Formula & Space group & Theory & Bulk elastic modulus [GPa] & experimental value \\
\hline
Ca2Pd3Sb2 & C2/m & PET-MAD-S 1.6 (machine-learned potential) & 76 & - \\
HfNb2Ir9 & P-3m1 & HSE06 & 341 & - \\
AuNi2Hf2 & No. 127 & PET-OMat-S (machine-learned potential) & 162 & - \\
Hg3S2Se & Cc & Stillinger-Weber (force field) & 62 & - \\
PdRb2H4 & No. 136 & r2SCAN & 15 & - \\
Fe3Al (triiron aluminide) & No. 71 & PET-OMat-S (machine-learned potential) & 130 & Fe3Al (Fm-3m): bulk modulus 147 GPa (sound velocities) \\
Ru2Nb2CN & No. 74 & HSE06 & 313 & - \\
NiIr3 & No. 47 & PET-OMat-S (machine-learned potential) & 302 & - \\
Ni4Y3LaO10 & No. 6 & PET-MAD-S 1.6 (machine-learned potential) & 154 & - \\
CaF2 (calcium difluoride) & No. 136 & GAM & 65 & CaF2 (fluorite, Fm-3m): bulk modulus 81 GPa \\
ordered Ta0.75Nb0.25Ni3 & No. 71 & MACE-MPA-0 (machine-learned potential) & 223 & - \\
Sn2Al3PdMg3 & No. 189 & MACE-MPA-0 (machine-learned potential) & 57 & - \\